Task: estimate the r2SCAN+U result for CaVF5 (C2/c).
Answer: highest phonon frequency 697 cm-1, highest longitudinal phonon frequency at gamma 697 cm-1, mean phonon frequency 282 cm-1, Debye temperature of the mean phonon frequency 542 K, widest phonon gap 0 cm-1 and zero point energy 52.5 meV/atom

Q: What does HSE06 with spin–orbit coupling give for electrons in Cu2WO4 (P-1) (remark: The electrons are so heavy that they may hop rather than move in bands, which the calculation assumes)?
A: The Seebeck coefficient at 900 K (doping 1e+18 per cm³) is -793 μV/K, the Seebeck coefficient at 900 K (doping 1e+19 per cm³) is -594 μV/K, the Seebeck coefficient at 900 K (doping 1e+20 per cm³) is -396 μV/K and the Seebeck coefficient at 900 K (doping 1e+21 per cm³) is -197 μV/K.

Q: What does r2SCAN give for CuScOTe (P4/nmm) (at 300 K)?
A: The lattice thermal conductivity within one 100 nm grain (a) is 2.5 W/(m K), the lattice thermal conductivity within one 100 nm grain (b) is 2.5 W/(m K) and the lattice thermal conductivity within one 100 nm grain (c) is 0.63 W/(m K).

Q: What does r2SCAN give for CsH2PO4 (P21) (remark: without LO-TO splitting)?
A: The highest zone-center phonon frequency is 2949 cm-1.
Experiment gives it a highest zone-centre phonon of 2680 cm⁻¹ (80 K, Raman).